Computed values

r²SCAN+rVV10 gives monoclinic HfTiPtS6 (space group Cm, no. 8) a calculated smallest direct gap of 0.980 eV. BEEF-vdW gives Ti2NbCo4Ge4 (space group Immm) (+1.5% biaxial strain in the (010) plane, other dimensions held) a density of states within about 0.4 eV of the Fermi level of 0.797 states/eV per atom. DFT-LDA gives tetragonal Ag5Cu3 (space group I4mm, no. 107) (ε_[100] = -3%, uniaxial) a density of states within about 0.2 eV of the Fermi level of 0.261 states/eV per atom. HSE gives monoclinic Cd4GeSiO8 (space group P2/m, no. 10) a volume of 11 Å³/atom. r²SCAN gives monoclinic Co3Ni4 (space group C2/m, no. 12) an energy of formation of 0.0 eV/atom. GGA-PBEsol predicts that RuGaCl6 (space group R-3) has a calculated band gap of 0.0 eV. DFT-LDA gives rhombohedral Ga3AlBN5 (space group R3m, no. 160) a mean electron mass of 0.29 m_e. PBEsol+DMFT predicts that orthorhombic Ti5C2N3 (space group Immm, no. 71) has a largest lasting moment of a d shell in the paramagnet of 0.110 μB, a largest instantaneous moment of a d shell of 1.473 μB and a mass enhancement of the quasiparticles of 1.141. rVV10 predicts that monoclinic C10F4N4S4 (space group P2_1/c, no. 14) has a calculated band gap of 1.4 eV. HSE06+D3 gives triclinic C16H2Br2F10N4 (space group P-1, no. 2) (at 4 GPa) a calculated band gap of 2.5 eV. rev-vdW-DF2 predicts that orthorhombic Ti2S2TeSe (space group Pmc2_1, no. 26) has an energy of formation of -1.2 eV/atom. rVV10 gives tetragonal Zr2IrNi3Si4 (space group P-4m2, no. 115) (-0.5% (001) biaxial strain) a density of states within about 0.2 eV of the Fermi level of 0.414 states/eV per atom. HLE16 predicts that orthorhombic potassium metaaluminate (+1.6% (001) biaxial strain) (remark: doubtful) has a hole mass (harmonic mean over directions) of 4.786 m_e. AM05 gives orthorhombic Ba2CdPBi (space group Cmc2_1, no. 36) a hole mass (harmonic mean over directions) of 0.138 m_e. r²SCAN gives Cd4SnSiO8 (space group P2/m) (at 6 GPa) a lattice constant a of 5.512 Å, a lattice constant b of 3.040 Å, a lattice constant c of 9.615 Å, a density of 7.468 g/cm³, a mean distance to the nearest neighbour of 2.018 Å and a shortest distance from Sn to its first shell of neighbours of 2.042 Å. r²SCAN gives orthorhombic MgCdZnHgTe4 (space group Pmm2, no. 25) (ε_[010] = -2%, uniaxial) a hole mass (harmonic mean over directions) of 0.242 m_e, an energy relative to the unstrained cell of 1.964 meV/atom and a uniaxial stress, positive in tension of -0.942 GPa. rMS-RPBEl predicts that cubic Laves phase PuPt2 has a net moment of 1.7 μB/atom. DFT-LDA predicts that hexagonal ZrSiC2 (space group P6_3mc, no. 186) has an energy of formation of 0.0 eV/atom. HSE gives gamma-MoC (space group P-6m2) (-2% uniaxial strain along [1-100]) a density of states within about 0.2 eV of the Fermi level of 0.152 states/eV per atom and a mean Fermi velocity of 6.330 10⁵ m/s. r²SCAN+D3(BJ)-ATM gives rhombohedral Sc3In2Al2N7 (space group R3m, no. 160) an energy of formation of -1.3 eV/atom. PET-OMAD-S (machine-learned potential) gives monoclinic V9Nb2 (space group C2/m, no. 12) an energy of formation of 0.0 eV/atom. PBEsol+DMFT predicts that rhombohedral Ir4Co (space group R-3m, no. 166) has a largest lasting moment of a d shell in the paramagnet of 0.825 μB, a largest instantaneous moment of a d shell of 1.676 μB and a mass enhancement of the quasiparticles of 1.530. DFT-LDA predicts that trigonal HfZrSnTe6 (space group P3m1, no. 156) has a density of states within about 0.2 eV of the Fermi level of 0.302 states/eV per atom. HSE predicts that TaNi2Al5 (space group I4/mmm) (at 6 GPa) has a bulk modulus of 175 GPa. In experiments on YbBr2 (Pnnm), the volume is 33.46 Å³/atom (diffraction). rVV10 gives YbBr2 (space group P-3m1) a volume of 32 Å³/atom. GGA-PBEsol gives Zr4Ti4Ag3Au (space group I4mm) an energy of formation of -0.2 eV/atom. EAM (force field) predicts that orthorhombic TiTaCu5Pt (space group Pmm2, no. 25) (-3.6% (001) biaxial strain) has an energy relative to the unstrained cell of 20.92 meV/atom and a mean in-plane stress, positive in tension of -7.242 GPa. PBEsol+DMFT gives rhombohedral La2NiZrO6 (space group R-3, no. 148) (using the La2NiTiO6 cell parameters) a largest lasting moment of a d shell in the paramagnet of 1.831 μB and a largest instantaneous moment of a d shell of 1.883 μB. MS-B86bl predicts that cubic P4SiSe8 (space group F-43m, no. 216) has an energy of formation of 0.1 eV/atom. GGA-PBEsol predicts that orthorhombic CaZn2O3 (space group Immm, no. 71) (using the SrZn2O3 cell parameters) has a bulk modulus of 102 GPa. DSH predicts that monoclinic RbSbF4 (space group C2, no. 5) (using the CsSbF4 cell parameters) has a calculated band gap of 8.4 eV. GGA-PBEsol predicts that NbMoSi2C4 (space group P3m1) (P3m1 order with 40% unlike pairs) has a density of states within about 0.4 eV of the Fermi level of 0.462 states/eV per atom.